Computed values

ordered W0.5Mo0.5Se2 in Pm, freestanding sheet, 2-layer slab; HSE06@PBE; calculated minimum direct band gap: 1.855 eV; vs lab value: bulk W0.5Mo0.5Se2 (alloy, P63/mmc): smallest direct gap 1.6 eV (80 K, reflectance)
W3S5Se in Cm; PBE+D3(BJ); calculated minimum direct band gap: 1.551 eV
Si, (001) slab, 15.0 Å film with H-terminated surfaces; AM05 (remark: doubtful); calculated minimum direct band gap: 0.560 eV; vs lab value: bulk Si (Fd-3m): smallest direct gap 3.37 eV (298 K)
CdZnS2 in P3m1; PBE0@PBE; calculated minimum direct band gap: 3.175 eV
antifluorite K2PtBr6, (111) slab, 6.1 Å thin film; DFT (r2SCAN); calculated minimum direct band gap: 1.867 eV
ordered Hf0.5Ti0.5CoSb in R3m, (11-20) slab, 6.3 Å thin film; hybrid DFT (HSE06); calculated minimum direct band gap: 0.522 eV
CsTlClI in P4mm, (110) slab, 7.0 Å thin film; HSE06@PBE; calculated minimum direct band gap: 4.029 eV
NaNO2 in Imm2; PBE+D3(BJ); calculated minimum direct band gap: 2.618 eV; vs lab value: optical gap 3.14 eV (single crystal, 298 K, approximate, optical absorption edge)